Computed values

ε-indium sulphide, magnesium dopant on an indium site (Mg_{In}), site fraction 1/12 by DFT-PBE -> cell parameter a 6.630 Å, cell parameter along the c axis 17.84 Å, average bond length at the dopant site (6 nearest neighbors) 2.612 Å, ΔV_atom/V_atom -0.687 %
YAl₄N₅ (#12) by DFT-r2SCAN -> cell parameter a 9.789 Å, length of lattice vector b 2.961 Å, cell parameter along the c axis 7.604 Å
C15 CaAl₂ (#227), silicon dopant on an aluminum site (Si_{Al}), site fraction 1/16 by DFT-PBEsol -> cell parameter a 7.904 Å, average bond length at the dopant site (6 nearest neighbors) 2.790 Å, ΔV_atom/V_atom -1.228 %
α-quartz silicon dioxide (#154), aluminum dopant on a silicon site (Al_{Si}), site fraction 1/9 by DFT-r2SCAN -> cell parameter a 5.034 Å, cell parameter along the c axis 5.453 Å, average bond length at the dopant site (4 nearest neighbors) 1.732 Å, ΔV_atom/V_atom 3.634 %
LaYO3 (C2/m) by DFT-PBEsol -> cell parameter a 13.45 Å, length of lattice vector b 3.815 Å, cell parameter along the c axis 6.503 Å, calculated density 6.221 g/cm3, average nearest-neighbor distance 2.288 Å, conventional-cell β 118.0 degrees
BaMn2P2, (101) film, about 11 Å thick by DFT-PBEsol -> cell parameter a 3.751 Å, length of lattice vector b 13.15 Å, average nearest-neighbor distance 2.421 Å, thickness between the outermost atoms 9.638 Å
ordered Co₂Si₀.₅Ge₀.₅ (#26) by DFT-PBEsol -> cell parameter a 3.716 Å, length of lattice vector b 7.057 Å, cell parameter along the c axis 4.882 Å
ZrSnS₄ (#10), tellurium dopant on a sulfur site (Te_{S}) (next to 1 Sn and 2 Zr), site fraction 1/16 by PBE+D3(BJ) -> cell parameter a 5.796 Å, length of lattice vector b 3.667 Å, cell parameter along the c axis 6.435 Å, average bond length at the dopant site (3 nearest neighbors) 2.935 Å, ΔV_atom/V_atom 2.489 %
VMnAlB₂ (#38) by DFT-PBEsol -> cell parameter a 2.934 Å, length of lattice vector b 2.914 Å, cell parameter along the c axis 11.02 Å, calculated density 5.445 g/cm3, average nearest-neighbor distance 2.016 Å, minimum distance between any two atoms 1.746 Å
CdSnS₂ (#160) by r2SCAN+D3(BJ) -> cell parameter a 4.048 Å, cell parameter along the c axis 23.23 Å, calculated density 4.462 g/cm3, average nearest-neighbor distance 2.538 Å, mean spacing of neighbouring layers 7.742 Å
orthorhombic lanthanum dititanate (#36), vanadium dopant on a titanium site (site 2 of 2), site fraction 1/8 by DFT-r2SCAN -> cell parameter a 3.907 Å, length of lattice vector b 25.61 Å, cell parameter along the c axis 5.565 Å, average bond length at the dopant site (5 nearest neighbors) 1.909 Å, ΔV_atom/V_atom -0.240 %
MnP-type nickel monosilicide by DFT-PBE -> cell parameter a 5.143 Å, length of lattice vector b 3.391 Å, cell parameter along the c axis 5.602 Å, calculated density 5.899 g/cm3, average nearest-neighbor distance 2.287 Å, minimum distance between any two atoms 2.287 Å [experimental value: a = 5.18, b = 3.34, c = 5.62 Å (diffraction, on the paper's own axes), density = 5.92 g/cm³ (orthorhombic, theoretical density)]
B2 iron rhodium by DFT-PBE -> cell parameter a 3.012 Å [experimental value: a = 2.998 Å (cP2)]
Ga3InSb4 (Cm), Mg substituting for In, 1 in 4 by DFT-PBE -> cell parameter a 16.62 Å, length of lattice vector b 4.403 Å, cell parameter along the c axis 7.751 Å, average bond length at the dopant site (4 nearest neighbors) 2.772 Å, ΔV_atom/V_atom -0.602 %
alpha-zirconium nitride bromide by r2SCAN+D3(BJ) -> cell parameter a 3.611 Å, length of lattice vector b 4.104 Å, cell parameter along the c axis 8.700 Å, calculated density 4.769 g/cm3, average nearest-neighbor distance 2.346 Å, mean spacing of neighbouring layers 8.700 Å [experimental value: a = 4.116, b = 3.581, c = 8.701 Å (on the paper's own axes)]
InB₂PAs₂ (#156) by DFT-r2SCAN -> cell parameter a 3.620 Å, cell parameter along the c axis 9.175 Å